Cu7Al7Cr6Se20 in C2 was studied in HSE06+D3, where its calculated bandgap equals 0.8 eV. Experimentally, SbSBr (SbSI type, Pnma) has a band gap of 2.22 eV. Within DFT-HSE06, SbSBr in R-3m is found to have a calculated bandgap of 1.5 eV. Within DFT-PBE, hexagonal rhenium diboride is found to have a calculated bandgap of 0.0 eV. BeP2O4F4 in I213 was studied in DFT-HSE06, where its calculated bandgap equals 8.1 eV. Within DFT-HSE06, Tl2ZnSiTe4 in I-42m is found to have a calculated bandgap of 0.9 eV. When Cs2PdBr6 (Fm-3m) is measured, the band gap is 1.58 eV (single crystal, diffuse reflectance). Within HSEsol, vacancy-ordered double perovskite Cs2PdBr6 in Fm-3m is found to have a calculated bandgap of 1.7 eV. Within DFT-HSE06, ordered Hf0.5Zr0.5O2 in Pc is found to have a calculated bandgap of 5.7 eV. Experimentally, B2O3 (amorphous) has an optical gap of 7.2 eV. β-diboron trioxide in Cmc21 was studied in an optimally tuned hybrid, where its calculated bandgap equals 12.7 eV.